Formula & Space group & Case & Theory & Remark & Result & experimental value \\
\hline
B2 tin telluride & - & - & HSE06 hybrid DFT & - & computed energy gap 0.00 eV & SnTe (NaCl type, Fm-3m): band gap = 0.18 eV (300 K) \\
BiScTe3 & - & 2D sheet & DFT (PBE) & doubtful & electron affinity χ 3.49 eV & - \\
orthorhombic Hf2KLaO6 & Amm2, no. 38 & started as Amm2 & MACE-MPA-0 (machine-learned potential) & - & volume per atom 14.1 Å^3/atom & - \\
IrTe2 & Pnnm & - & WC & - & DOS near E_F (about ±0.2 eV) 0.817 states/eV per atom & - \\
trigonal As2CaMg2 & P-3m1, no. 164 & - & r2SCAN+D4 & - & computed minimum direct band gap 2.387 eV & - \\
orthorhombic NbTa & Cmmm, no. 65 & on the lattice of TaW & DFT-LDA & - & ⟨d_NN⟩ 2.742 angstrom; mean distance between the niobium site and the 8 closest atoms 2.757 angstrom & - \\
tetragonal HIKLi & P4mm, no. 99 & -1.5% biaxial strain in the (100) plane & PBE+D3(BJ) & - & volume per atom 25.5 Å^3/atom & - \\
bismuth chloride & - & 2D sheet & DFT (PBEsol) & - & ⟨d_NN⟩ 2.720 angstrom; thickness between the outermost atoms 3.109 angstrom; unit-cell edge length a 6.998 angstrom; mean distance between the chlorine site and the 2 closest atoms 2.720 angstrom & - \\
rhombohedral Sb2Se2Te & R-3m, no. 166 & +2% biaxial strain in the (0001) plane, other dimensions held & HSE06 hybrid DFT & - & computed minimum direct band gap 0.480 eV & - \\
hexagonal gallium arsenide & P6_3/mmc, no. 194 & - & rVV10 & - & lowest optical phonon frequency at Γ (imaginary shown as negative) -129.3 cm^-1 & - \\
orthorhombic ruthenium diboride & - & - & DFT (PBEsol) & - & first-shell B bond distance (max.) 1.872 angstrom & - \\
rhombohedral zinc silicon nitride & R3m, no. 160 & - & PBE+D3 & - & hole eff. mass (directional harmonic avg.) 0.559 m_0 & - \\
MgCdGe & I-4m2 & - & DFT (PBEsol) & - & formation energy per atom 0.14 eV atom⁻¹ & - \\
hexagonal C2NbTa & P-6m2, no. 187 & - & PET-MAD-S 1.6 (machine-learned potential) & - & lowest optical phonon frequency at Γ (imaginary shown as negative) 102.2 cm^-1 & - \\
hexagonal CoPd & P-6m2, no. 187 & +1.5% uniaxial strain along [0001] & DFT (PBE) & - & DOS near E_F (about ±0.2 eV) 1.072 states/eV per atom; average v_F 3.272 10⁵ m/s; spin polarisation of the electronic states near the Fermi level -74.33 %; largest on-site spin moment 2.050 μB; elastic strain energy 2.667 meV per atom; uniaxial stress σ (positive in tension) 4.103 GPa & unstrained CoPd (alloy, Fm-3m): ordered moment = 2 μB (for Co, neutron diffuse scattering) \\
rhombohedral Al3InO6 & R-3, no. 148 & - & r2SCAN+rVV10 & - & computed energy gap 4.51 eV & - \\
Zr3Mo3Si2 & R32 & -1% biaxial strain in the (0001) plane & DFT (PBE) & - & DOS near E_F (about ±0.2 eV) 1.087 states/eV per atom & - \\
Nb3WC2 & Cm & - & SCAN & - & DOS near E_F (about ±0.2 eV) 0.397 states/eV per atom & - \\
tetragonal hafnium titanate & I-4m2, no. 119 & +1.5% biaxial strain in the (110) plane & GW (G0W0 from PBE) & - & computed minimum direct band gap 4.264 eV & - \\
Lu2YSc3O9 & P3m1 & -1.5% biaxial strain in the (0001) plane & MS2 & doubtful: the cell isn't fully relaxed & volume per atom 11.8 Å^3/atom & - \\
monoclinic InSe & C2/m & - & PBEsol+D3 & - & lowest optical phonon frequency at Γ (imaginary shown as negative) 42.52 cm^-1 & - \\
MnCoTi2O6 & R3 & - & rigid-ion Morse (force field) & not the ground state; without LO-TO splitting & highest-frequency Γ mode without LO–TO splitting 786 cm^-1 & - \\
orthorhombic Hf4Si5Ti4 & Cmmm, no. 65 & +3% biaxial strain in the (001) plane, other dimensions held & WC & - & DOS near E_F (about ±0.4 eV) 0.949 states/eV per atom & - \\
SiMo4Ge7 & Pm & -0.5% biaxial strain in the (001) plane & DFT (PBEsol) & - & volume per atom 15.1 Å^3/atom & - \\